Calculated properties

intermetallic TiMo₄ (No. 87), spin-orbit: if heavy
functional: r2SCAN meta-GGA
resistivity at 300 K of a square wire 8 nm wide in r2SCAN, with any correction for spin-orbit coupling: 17.9 μΩ cm

intermetallic Mn₃Ga₄ (No. 12)
functional: r2SCAN meta-GGA
remark: the magnetic order is undecided
largest atomic moment: 3.47 μB
magnetisation: 0.00 T
size of the spin polarisation at Fermi level: 0.00 %

sodium manganese arsenide (NaMnAs) (No. 129)
functional: r2SCAN meta-GGA
volume: 20 Å³ per atom
lab value: volume 20.87 Å³/atom (diffraction)

Ag₂HgGeS₄ (No. 33)
functional: G0W0 from r2SCAN, with spin-orbit coupling where it matters, at 300 K
density-of-states mass of the electrons by G0W0: 0.15 mₑ

Zn₂Ni₃SbO₈ (No. 166)
functional: Meep, on r2SCAN
wire-grid extinction ratio at 193 nm: 20.3 dB
wire-grid transmittance at 193 nm: 33 %

potassium germanide (KGe) (No. 142)
functional: derived from AMSET without the carriers' screening of phonons (r2SCAN's bands fitted to HSE06's, with spin-orbit coupling), and from the phonons' Boltzmann equation (r2SCAN)
peak figure of merit with holes at 600 K for the lattice scaled from 300 K: 0.25

CdAlSbTe (No. 31)
functional: r2SCAN meta-GGA
net moment: 0.0 μB per atom

GeSiTe₃ (No. 162)
functional: rev-vdW-DF2
energy of formation: -0.1 eV per atom

AgTe2 (Pa-3)
functional: r2SCAN meta-GGA
bulk modulus: 46 GPa

HgGa₄As₄S (No. 160)
functional: HSE06 hybrid DFT
calculated least direct gap: 1.15 eV

GaGeO₃ (No. 162)
functional: G0W0 from r2SCAN (with r2SCAN's spin-orbit coupling added)
calculated least direct gap by G0W0 with spin-orbit coupling: 4.83 eV
calculated excess of the least direct gap over the band gap by G0W0 with spin-orbit coupling: 0.07 eV

Pb₄SnTeS₄ (No. 160)
functional: HSE06+D3
volume: 26 Å³ per atom

magnesium indium sulfide (Mg₂In₂S₅) (No. 164)
functional: r2SCAN+rVV10 with the gap of HSE06, with independent particles
highest principal refractive index at 1550 nm: 2.46

Li₅Ni₂(PO₄)₃ (No. 11)
functional: r2SCAN+U
density: 3.10 g/cm³
energy above competing phases: 133 meV/atom

intermetallic ThMnCo₄(101̄0) (No. 187)
functional: r2SCAN meta-GGA
surface energy: 1.8 J/m²

Sc₄SbTe₃ (No. 65)
functional: DFT (PBEsol)
density: 5.80 g/cm³
energy above competing phases: 49 meV/atom
states at Fermi level: 0.60 per eV per atom

magnesium mercury telluride (MgHgTe₂) (No. 160)
functional: AMSET without the carriers' screening of phonons (r2SCAN's bands fitted to HSE06's, with spin-orbit coupling)
mobility of electrons at 600 K by AMSET: 254 cm²/(V s)
peak power factor with electrons at 600 K by AMSET: 3.5 μW/(cm K²)
Seebeck coefficient with 10¹⁹ electrons per cm³ at 600 K by AMSET: -110 μV/K
peak figure of merit with electrons at 600 K for an assumed lattice: 0.18
mobility of electrons at 600 K by AMSET along the second-best axis: 302 cm²/(V s)
rate at which polar phonons scatter electrons in the pure crystal at 600 K: 70.5 per ps

intermetallic Ti₅Ir (No. 65)
functional: r2SCAN meta-GGA
bulk modulus: 137 GPa

Ge₃Te₄ (No. 166)
functional: r2SCAN meta-GGA
resistivity at 300 K of a square wire 8 nm wide in r2SCAN: 70.6 μΩ cm

hafnium aluminum germanide (Hf₂AlGe₃) (No. 38)
functional: r2SCAN meta-GGA
shear modulus: 84 GPa
Young's modulus: 203 GPa

X2-Lu₂SiO₅
functional: r2SCAN meta-GGA
density: 7.42 g/cm³
energy above competing phases: -10 meV/atom
cohesive energy: 7.06 eV/atom
lab value: density 7.4 g/cm³ (298 K, Ce-activated)

BiSc3Te2 (Immm)
functional: r2SCAN+rVV10
energy of formation: -1.2 eV per atom

strontium gold antimonide (Sr₂AuSb) (No. 225)
functional: r2SCAN+rVV10
density: 6.82 g/cm³
energy above competing phases: 16 meV/atom
cohesive energy: 3.68 eV/atom

Ba4O3 (R-3m)
functional: Meep, on r2SCAN+rVV10
wire-grid extinction ratio at 248 nm: 12.2 dB
wire-grid transmittance at 248 nm: 56 %